DFT results

1. Tb5MgNi2 (space group I4/mcm, No. 140): r²SCAN volume 25.2 Å³ per atom
2. γ''-NbNi3 (space group I4/mmm, No. 139): r²SCAN volume 12.1 Å³ per atom [expt.: volume 12.14 Å³/atom (diffraction)]
3. In2ThBr6 (space group C2/c, No. 15): r2SCAN+rVV10 volume 31.6 Å³ per atom
4. Rh2P (space group Fm-3m): r2SCAN+rVV10 volume 13.8 Å³ per atom [expt.: volume 13.90 Å³/atom (diffraction)]
5. RbBa3(N3)Te3 (space group P2/m, No. 10): r²SCAN volume 34.3 Å³ per atom
6. Zr11Te8 (space group P2/m): r2SCAN+rVV10 volume 24.0 Å³ per atom
7. TlLaTe4 (space group P4/nbm, No. 125): r2SCAN+rVV10 volume 34.8 Å³ per atom
8. Tb2Ir3Si5 (space group Ibam, No. 72): r²SCAN volume 16.5 Å³ per atom
9. LaPtAgSn2 (space group P4/nmm, No. 129): GGA-PBEsol volume 22.9 Å³ per atom
10. NaBaSb (space group P-62m, No. 189): r2SCAN+rVV10 volume 34.9 Å³ per atom
11. Cu2BrCl (space group I-42d): r2SCAN+rVV10 volume 20.4 Å³ per atom
12. Li4Ca3O5 (space group R-3m): BEEF-vdW volume 11.4 Å³ per atom